Simulation summary

Compound  Space group  System  Method  Remark  Result  experimental value
MgGeO3  R3c  -  r²SCAN  -  magnetic moment per atom 0.0 μB/atom  -
GeTe  Pnma  -  r2SCAN+rVV10  -  bulk modulus 25 GPa  GeTe (R3m): bulk modulus 36.7 GPa (resonant ultrasound spectroscopy at room temperature)
Y3As2Se  Immm  -  r²SCAN  -  bulk modulus 83 GPa  -
Hf3BN2  Immm  -  Ziman's formula (on r2SCAN's electron-phonon coupling, with PBEsol's spin-orbit correction)  -  phonon-limited TCR at 300 K (r2SCAN, including any SOC correction) 0.457 % per K  -
ScTiGe4 (001) surface  Amm2  -  r²SCAN  -  surface energy σ 1.4 J/m2  -
Al2GeSe  Pna21  -  r²SCAN  -  bulk modulus 63 GPa  -
LiBaSbS3  Pbam  -  r²SCAN  -  cell volume per atom 27 A^3/atom  volume 25.98 Å³/atom (293 K, diffraction)
LaMoO3  Pnma  temperature: 300  Boltzmann equation in the hybrid HSE06  without scattering by spins  average lattice thermal conductivity at 300 K from the Boltzmann transport equation (HSE06) 5.16 W m-1 K-1; lowest principal lattice thermal conductivity κ_lat at T = 300 K with the HSE06 hybrid functional 4.83 W m-1 K-1; κL anisotropy (max/min) at 300 K from the HSE06 phonon BTE 1.13  -